First-principles data

KNaCrCl4 (P2_1) by r2SCAN+rVV10 -> largest site-resolved magnetic moment 3.41 μB, saturation magnetization 0.00 T, energy gain of the FM state over the most stable alternative spin configuration -3 meV per magnetic atom
Ru2FeGa (P4/mmm) by r2SCAN -> largest site-resolved magnetic moment 3.17 μB, saturation magnetization 0.00 T, abs((N_↑ − N_↓)/(N_↑ + N_↓)) at EF 0.0 %, energy gain of the FM state over the most stable alternative spin configuration -32 meV per magnetic atom
Ag2SeO4 (Fddd) by r2SCAN+rVV10 -> atomic volume 13.9 Å³ per atom; vs measured: volume = 14.60 Å³/atom (diffraction)
Ni3HfB2O8 (P21/c) by r2SCAN+U -> bulk modulus 176 GPa
ordered KMgAs0.5P0.5 (P4/nmm) by r2SCAN+rVV10 -> formation energy from the elements -0.83 eV atom⁻¹
TaMoTe2Se2 (P-3m1) by r2SCAN+rVV10 -> atomic volume 23.9 Å³ per atom
Sr2NiPoO6 (I4/m) by r2SCAN+U -> mass density 6.79 g/cm³, E_hull (compound itself excluded from the hull) 6 meV per atom
Rb3TlF6 (Fm-3m) by r2SCAN0 -> theoretical minimum direct band gap 7.31 eV, mass density 4.50 g/cm³, E_hull (compound itself excluded from the hull) 57 meV per atom
RbAlO2 (Cmce) by PBE -> theoretical energy band gap 3.63 eV
CaAl2O4 (Fd-3m) by HSE06 -> theoretical energy band gap 5.95 eV
GdHfSn (Pnma) by r2SCAN -> atomic volume 26.2 Å³ per atom
α-BiB3O6 (C2) by r2SCAN -> mass density 4.93 g/cm³, E_hull (compound itself excluded from the hull) 6 meV per atom; vs measured: density = 4.8969 g/cm³ (single crystal)
VO2(OH) (P2_12_12_1) by r2SCAN+rVV10 -> formation energy from the elements -2.06 eV atom⁻¹
LaAgSnSe3 (P3m1) by HSE06 -> theoretical minimum direct band gap 1.94 eV
La2Cr3O9 (C2/m) by r2SCAN -> mass density 5.91 g/cm³, E_hull (compound itself excluded from the hull) 116 meV per atom, crystal binding energy relative to isolated atoms 5.84 eV atom⁻¹, D(EF) 0.36 per eV per atom
HfMnH7 (R3m) by r2SCAN -> formation energy from the elements -0.17 eV atom⁻¹